According to B3LYP, tetragonal Mn2B (I4/mcm) has a spin moment at the Mn site of 3.40 Bohr magnetons and a spin moment at the B site of 0.38 Bohr magnetons.
According to optB86b-vdW, Mn15Si26 (I-42d) has a spin moment at the Mn site of 0.00 Bohr magnetons.
Experimentally, LuMnO3 (P63cm) has an ordered moment of 3.7 μB (hexagonal, for Mn, 4.2 K). At the vdW-DF3-opt2 level, hexagonal LuMnO₃ (P6₃cm) shows a spin moment at the Mn site of 3.02 Bohr magnetons.
In experiments on MnNiSb (F-43m), the ordered moment is 3.85 μB (for Mn, XMCD sum rules) and the ordered moment is 0.19 μB (for Ni, 15 K, polarized neutron scattering). At the BLYP level, C1b MnNiSb shows a spin moment at the Mn site of 3.67 Bohr magnetons and a spin moment at the Ni site of 0.27 Bohr magnetons.